HgTl (Pm-3m) was studied in r2SCAN meta-GGA, where its V/N equals 28.1 Å³/atom. When it is measured, the volume is 25.64 Å³/atom (diffraction).

Within r2SCAN meta-GGA, Ta2WMo5N8 (P3m1) is found to have a DOS within ~0.4 eV of EF of 0.345 states/eV per atom.